CaBi2Ta2O9 (Cmc21): theory against experiment

### Static dielectric constant
| source | value | notes |
|---|---|---|
| r2SCAN meta-GGA | 60 | calculated |
| experiment | 81 | bismuth layer-structured, m=2, ceramic, 298 K |

### Volume
| source | value | notes |
|---|---|---|
| r²SCAN+rVV10 | 13.1 Å³/atom | calculated |
| r2SCAN meta-GGA | 13.38 Å³/atom | calculated |
| HSE06 hybrid DFT | 13.51 Å³/atom | calculated |
| HSEsol | 13.06 Å³/atom | calculated |
| experiment | 13.21 Å³/atom | diffraction |